First-principles data

## RbNaTl₂BrCl₃ [Pm, monoclinic]
DFT (PBEsol) results
static relative permittivity: 11.8

## Zn6TiO8 [Fm-3m]
LDA+U results
static relative permittivity: 21.5

## Rb₂PdHg₂Cl₈ [C2/m, monoclinic], +1.5% shear strain between [010] and [001]
DFT (PBEsol) results
static relative permittivity: 9.2

## Fr₂AgAsCl₆ [Fm3̄m, cubic], +2.4% biaxial strain in the (001) plane, other dimensions held
DFT (PBEsol) results
static relative permittivity: 24.8

## KLiO [Cmce, orthorhombic]
DFT (PBEsol) results
static relative permittivity: 10.5

## AlTaO₄ [P2/c, monoclinic]
DFT (r2SCAN) results
static relative permittivity: 19.0

## MgBeCd4Se2Te4 [C2], +2% uniaxial strain along [010], other dimensions held
DFT (r2SCAN) results
static relative permittivity: 10.2

## RbCsY₂Se₄ [P6̄m2, hexagonal]
DFT (PBEsol) results
static relative permittivity: 12.4

## PbHgSSe [P3m1, trigonal]
DFT (PBEsol) results
remark: doubtful
static relative permittivity: 31.2

## Cs₂Sn₂Te₅S [P1, triclinic]
DFT (r2SCAN) results
remark: doubtful
static relative permittivity: 15.9

## RbTaO₃ [R3̄, rhombohedral]
DFT (PBEsol) results
static relative permittivity: 9.8
experiment: RbTaO3 (Pm-3m): static permittivity = 1500 (300 K, LCR meter)

## CaAl₂O₄ [P2₁/m, monoclinic], +1.2% uniaxial strain along [100]
DFT (r2SCAN) results
static relative permittivity: 10.1

## tetragonal LaVO₄, at 1.5 GPa
DFT (PBEsol) results
static relative permittivity: 12.1

## SrPdH₄ [Immm, orthorhombic], +4.5% shear strain between [001] and [100]
DFT (r2SCAN) results
static relative permittivity: 11.4

## SrHOI [P6₃mc, hexagonal]
DFT (PBEsol) results
static relative permittivity: 7.5

## MoSnO₄ [P2₁3, cubic], -1.5% biaxial strain in the (001) plane
DFT (PBEsol) results
static relative permittivity: 19.6

## YInO3 [Pnma], at 3 GPa
DFT (PBEsol) results
static relative permittivity: 41.0
experiment: YInO3 (hexagonal, P63cm) at ambient pressure: static permittivity = 10 (298 K, impedance analysis)

## CsCaH₂F [P4/mmm, tetragonal]
DFT (PBEsol) results
static relative permittivity: 9.4

## wurtzite BP [P63mc], -1.2% uniaxial strain along [0001]
DFT (PBEsol) results
static relative permittivity: 9.4
experiment: unstrained BP (zincblende, F-43m): static permittivity = 11 (300 K)

## lithium niobate-type ZnGeO₃
r²SCAN+D3(BJ)-ATM results
static relative permittivity: 17.7

## Mg₂CdZnS₄ [I4̄2m, tetragonal]
DFT (PBEsol) results
static relative permittivity: 7.9

## K₂PtSe₂ [Immm, orthorhombic]
DFT (PBEsol) results
static relative permittivity: 10.2

## Cs₂KNaOI₂ [Immm, orthorhombic]
r²SCAN+D3(BJ) results
static relative permittivity: 8.5

## Rb₄HCl₂Br [P2/m, monoclinic]
DFT (r2SCAN) results
static relative permittivity: 6.8